1. triclinic Zn3Mg3S2Te4 in P1: r2SCAN+rVV10 cell volume per atom 27.1 Å³/atom
2. hexagonal HfTe in P-6m2, at 2 GPa: PET-OMat-S (machine-learned potential) cell volume per atom 23.2 Å³/atom
3. tetragonal sodium cadmium orthophosphate in I-4: MACE-MPA-0+D3(BJ) (machine-learned potential) cell volume per atom 15.6 Å³/atom [observed: NaCdPO4 (Pna21): volume 12.71 Å³/atom (diffraction)]
4. rhombohedral NbAl2LiO6 in R3: r2SCAN cell volume per atom 9.5 Å³/atom
5. hexagonal AgLi5 in P-62m: HSE06 cell volume per atom 18.1 Å³/atom
6. A15 V3Ge in Pm-3n, -0.5% uniaxial strain along [001]: rVV10 cell volume per atom 13.6 Å³/atom [observed: unstrained V3Ge (Pm-3n): volume 13.69 Å³/atom (diffraction)]
7. rhombohedral AlInSe3 in R32: PET-OMAD-S (machine-learned potential) cell volume per atom 22.8 Å³/atom
8. hexagonal YHBrI in P6_3mc: rev-vdW-DF2 cell volume per atom 24.2 Å³/atom